[r²SCAN] hexagonal CaSc5In3 (P63/mcm, No. 193): elastic modulus c11 = 126 GPa, elastic modulus c12 = 47.8 GPa, elastic modulus c13 = 25.9 GPa, elastic modulus c33 = 115 GPa, elastic modulus c44 = 41.7 GPa
[r²SCAN] cubic TaCoRuIn (F-43m, No. 216): DOS(EF) = 0.37 per eV per atom
[r2SCAN+U+rVV10] V3OF11 (P1): formation energy per atom = -2.8 eV atom⁻¹
[r2SCAN+U] double perovskite BaYMn2O6 (C2/m, No. 12): elastic modulus c46 = 0.3 GPa
[HSE] orthorhombic CuF2 (Pbcn, No. 60): magnitude of the largest Cu magnetic moment within atomic spheres = 0.82 μ_B [observed: CuF2 (monoclinic distorted rutile, P21/c): ordered moment = 0.75 μB (for Cu, neutron powder diffraction)]
[r²SCAN] La6AmO12 (R-3): 5d orbital population per La atom (occupied states) = 1.1, centre of gravity of the occupied La 5d states with respect to the top of the valence band = -1.97 eV, 4f orbital population per La atom (occupied states) = 0.2, centre of gravity of the occupied La 4f states with respect to the top of the valence band = -1.02 eV, 6d orbital population per Am atom (occupied states) = 1.5, centre of gravity of the occupied Am 6d states with respect to the top of the valence band = -3.05 eV
[r2SCAN+rVV10] triclinic CH5N5O6PbS (P-1, No. 2): electron m* at 18° relative to [110] = 5.7 m0, electron m* at 2° relative to [1−10] = 8.9 m0, effective electron mass at 3° to the ab-plane normal = 14 m0
[r²SCAN] RbTl2F8 (C2/m): hole effective mass along the a axis = 1.5 m0, out-of-plane hole effective mass (⊥ ab) = 2.9 m0
[r2SCAN+U] triclinic Ti4O7 (P1, No. 1): modulus of rigidity (G) = 83.1 GPa, E = 217 GPa, transverse contraction ratio = 0.31, density ρ = 4.26 g/cm^3, bulk modulus = 187 GPa, elastic anisotropy index Aᵁ = 0.21 [observed: Ti4O7 (triclinic, P-1): density = 4.32 g/cm³ (X-ray density)]
[r2SCAN+U+rVV10] trigonal TlNpVCl6 (P-31c, No. 163): calculated direct band gap = 1.92 eV, bandgap calculated with spin–orbit coupling (SOC) = 1.74 eV
[r²SCAN] trigonal BaScOsO6 (P312, No. 149): real part of the dielectric function at 633 nm = 7.2, optical dielectric constant (imaginary part, 633 nm) = 0.12
[r2SCAN+U] orthorhombic Co3P6O20 (C2221, No. 20): electron effective mass = 30.00 m0
[r²SCAN] YMgPd6 (P4/mmm): modulus of rigidity (G) = 43.1 GPa, E = 117 GPa, transverse contraction ratio = 0.36, density ρ = 9.62 g/cm^3, bulk modulus = 138 GPa, elastic anisotropy index Aᵁ = 2.0
[r2SCAN+rVV10] tetragonal CsAgMgTe2 (I-4m2, No. 119): first-order pressure coefficient of the electronic gap = 109 meV/GPa, calculated volume deformation potential of the band gap aV = -2.68 eV, calculated logarithmic volume derivative of the minimum direct bandgap = -2.68 eV, bulk modulus = 24.6 GPa
[r²SCAN] hexagonal Sc10Ga3Bi3 (P-62m, No. 189): elastic modulus c11 = 161 GPa, elastic modulus c12 = 53.9 GPa, elastic modulus c13 = 33.2 GPa, elastic modulus c33 = 124 GPa, elastic modulus c44 = 50.5 GPa
[r²SCAN] MgZn2-type KNa2: V/N = 49 Å³ per atom [observed: volume = 49.76 Å³/atom (diffraction)]
[r²SCAN] hexagonal La3AgAl3Sn2 (P-62m, No. 189): R at λ = 450 nm = 55 %, R at λ = 550 nm = 56 %, R at λ = 633 nm = 58 %, R at λ = 650 nm = 57 %
[r²SCAN] monoclinic Rb2CeO3 (C2/m, No. 12): calculated direct band gap = 2.49 eV
[r2SCAN+rVV10] monoclinic AlH5 (P2/m, No. 10): 3p orbital population per Al atom (occupied states) = 1.7, centre of gravity of the occupied Al 3p states with respect to the top of the valence band = -3.44 eV, 1s orbital population per H atom (occupied states) = 1.1, centre of gravity of the occupied H 1s states with respect to the top of the valence band = -3.27 eV
[r2SCAN+rVV10 shifted to the HSE06 gap] monoclinic Na3CeU2Se6 (C2/m, No. 12): refractive index at 589 nm in a direction 32° from the b axis = 1.94, real part of the refractive index at 589 nm with the electric field 32° off the a axis = 1.96, refractive index n for 589 nm light polarised normal to (001) = 2.39
[r²SCAN] monoclinic RbZn(SO4)Cl (P21/c, No. 14): Rb-site Vzz = 2.24 ×10²¹ V/m², asymmetry parameter η of the Rb EFG tensor = 0.82, unsigned quadrupole coupling constant (QCC) of Rb = 7.24 MHz, highest Rb NQR frequency = 4.00 MHz, Zn-site Vzz = -2.97 ×10²¹ V/m², asymmetry parameter η of the Zn EFG tensor = 0.16
[r²SCAN] tetragonal Ca2Mg5P3N2 (I4/mmm, No. 139): real part of the dielectric function at 633 nm = 4.5, optical dielectric constant (imaginary part, 633 nm) = 0.60
[r2SCAN+U] tetragonal Tl2CuCoF6 (I4/mmm, No. 139): V/N = 14 Å³ per atom
[HSE] orthorhombic Cs3Hg2Br7 (Cmmm, No. 65): calculated Eg = 0.7 eV
[r²SCAN] BaZnGa (C2/m): interband imaginary permittivity ε″ at 0.5 eV = 31, interband imaginary permittivity ε″ at 0.75 eV = 30, interband imaginary permittivity ε″ at 1 eV = 27, interband imaginary permittivity ε″ at 1.25 eV = 21, interband imaginary permittivity ε″ at 1.5 eV = 15, interband imaginary permittivity ε″ at 2 eV = 14
[r2SCAN+rVV10] trigonal SrLa2Se3 (P-3m1, No. 164): absorption cross section per unit volume of a small sphere in water from 400 to 700 nm = 18 μm²/μm³, absorption cross section per unit volume of a small sphere in water from 700 to 1350 nm = 25 μm²/μm³
[r2SCAN+rVV10 shifted to the HSE06 gap] C6H5N2Cl (P-1): refractive index at 589 nm in a direction 38° from the b axis = 1.59, real part of the refractive index at 589 nm with the electric field 49° off the a axis = 1.94, RI at 589 nm (19° from the c axis) = 2.08
[r²SCAN] tetragonal Sc2Ni3IrGe4 (P-4m2, No. 115): interband ε2 averaged over 800–2500 nm = 26
[r²SCAN] Fe3Al3Si2 (P-1): mean Bader atomic volume of iron = 17.0 Å³, mean Bader atomic volume of aluminum = 6.7 Å³, mean Bader atomic volume of silicon = 14.4 Å³
[r2SCAN+rVV10] SrCaSb4 (Pm): interband imaginary permittivity ε″ at 3 eV = 15, interband imaginary permittivity ε″ at 5 eV = 7.3
[HSE] tetragonal Bi2MoO6 (I-42m, No. 121): calculated Eg = 3.9 eV [observed: Bi2MoO6 (orthorhombic Aurivillius, Pca21): optical gap = 2.7 eV (approximate)]
[r²SCAN] monoclinic Y6ZnSe2S3 (C2/m, No. 12): elastic modulus c11 = 142 GPa, elastic modulus c12 = 40.7 GPa, elastic modulus c13 = 57.8 GPa, elastic modulus c22 = 143 GPa, elastic modulus c23 = 58.0 GPa, elastic modulus c33 = 125 GPa